Computed values

## ilmenite-type CdGeO3
DFT-r2SCAN results
shear modulus of elasticity: 61 GPa
E: 163 GPa

## ZnMg2LaP3 in P6_3/mmc, No. 194
DFT-r2SCAN results
shear modulus of elasticity: 39 GPa
E: 99 GPa

## ZnZr2 in I4/mmm, No. 139
DFT-r2SCAN results
shear modulus of elasticity: 44 GPa
E: 115 GPa

## V6Zr2Sb9 in P4/nmm, No. 129
DFT-r2SCAN results
shear modulus of elasticity: 57 GPa
E: 139 GPa

## PbRb3F6 in P2_1/c, No. 14
DFT-r2SCAN results
shear modulus of elasticity: 10 GPa
E: 26 GPa

## defect chalcopyrite HgGa2Se4 in I-4
DFT-r2SCAN results
shear modulus of elasticity: 21 GPa
E: 53 GPa

## BiMg2O6P in Cmcm, No. 63
DFT-r2SCAN results
shear modulus of elasticity: 50 GPa
E: 127 GPa

## Li3Nb4VO12 in P1
DFT-r2SCAN results
shear modulus of elasticity: 75 GPa
E: 189 GPa

## Ba3Si6O9N4 in P3, No. 143
DFT-r2SCAN results
shear modulus of elasticity: 57 GPa
E: 143 GPa

## ZrLi2O3 in C2/m, No. 12
DFT-r2SCAN results
shear modulus of elasticity: 45 GPa
E: 117 GPa

## Ca2Pd2Ga in Fdd2
DFT-r2SCAN results
shear modulus of elasticity: 26 GPa
E: 69 GPa

## OsY2 in I4/mcm, No. 140
DFT-r2SCAN results
shear modulus of elasticity: 29 GPa
E: 79 GPa

## InAuLi6 in R-3m, No. 166
r2SCAN+rVV10 results
shear modulus of elasticity: 10 GPa
E: 28 GPa

## AlNbTiC in P-3m1, No. 164
DFT-r2SCAN results
shear modulus of elasticity: 124 GPa
E: 297 GPa

## SrLi2SiS4 in I-42m, No. 121
DFT-r2SCAN results
shear modulus of elasticity: 27 GPa
E: 68 GPa

## Hf3Te4 in C2/m
DFT-r2SCAN results
shear modulus of elasticity: 38 GPa
E: 96 GPa

## NiGeB2O6 in R-3, No. 148
r2SCAN+U results
shear modulus of elasticity: 112 GPa
E: 281 GPa

## L10 MnPd in P4/mmm
DFT-r2SCAN results
shear modulus of elasticity: 74 GPa
E: 188 GPa

## ZrSiO4 in F-43m
DFT-r2SCAN results
shear modulus of elasticity: 21 GPa
E: 59 GPa
observed: ZrSiO4 (phase not stated): Young's modulus = 195 GPa (298 K); ZrSiO4 (zircon, I41/amd): shear modulus = 98.5 GPa (293 K, resonant ultrasound spectroscopy)

## Mo2O5 in I-4, No. 82
r2SCAN+U results
shear modulus of elasticity: 56 GPa
E: 148 GPa

## Hf2Sc3Sb3 in P6_3/mcm, No. 193
DFT-r2SCAN results
shear modulus of elasticity: 51 GPa
E: 129 GPa

## WBe35Se36 in P3m1, No. 156
DFT-r2SCAN results
shear modulus of elasticity: 53 GPa
E: 131 GPa

## hexagonal Bi2Ge2Te5 in P-3m1
r2SCAN+rVV10 results
shear modulus of elasticity: 24 GPa
E: 59 GPa

## Fe8Mn7La8Ca8SiO48 in P1, No. 1
r2SCAN+U results
shear modulus of elasticity: 97 GPa
E: 247 GPa

## Cu8PdSc3 in P3m1, No. 156
DFT-r2SCAN results
shear modulus of elasticity: 50 GPa
E: 134 GPa

## Cu11Al9 in P2/m
DFT-r2SCAN results
shear modulus of elasticity: 77 GPa
E: 193 GPa

## PdNiO2 in R-3m, No. 166
DFT-r2SCAN results
shear modulus of elasticity: 67 GPa
E: 181 GPa

## TiGeTe4 in Cmc2_1, No. 36
r2SCAN+rVV10 results
shear modulus of elasticity: 21 GPa
E: 50 GPa

## Hg2Si2Sb3P in C2
r2SCAN+rVV10 results
shear modulus of elasticity: 28 GPa
E: 72 GPa

## Y6GeS4 in Cmcm, No. 63
r2SCAN+rVV10 results
shear modulus of elasticity: 40 GPa
E: 104 GPa

## Mn12Lu2P7 in P-6, No. 174
DFT-r2SCAN results
shear modulus of elasticity: 79 GPa
E: 183 GPa

## AuSb15Si16Te48 in P1
r2SCAN+rVV10 results
shear modulus of elasticity: 13 GPa
E: 34 GPa